Calculated properties

We ran vdW-DF3-opt2 on half-Heusler LiCdP (F-43m) and found that its a-axis length is 6.077 Å. Experimentally, it has a = 6.087 Å (experimental value quoted from Pearson's Handbook).
When GaN is calculated with r²SCAN+rVV10, the cohesive energy is 4.63 eV atom⁻¹. In the lab, it shows a cohesive energy of 4.48 eV per atom (printed per chemical bond, four bonds per atom pair).
We ran r²SCAN on Mn2ZnAs2 (P-3m1) and found that its spin moment of manganese is 3.95 μ_B.
We ran revPBE on Ba2TiGe2O8 (Cmm2) (remark: of the electrons alone, at long wavelengths) and found that its optical index n is 1.84 and its optical anisotropy Δn is 0.0480.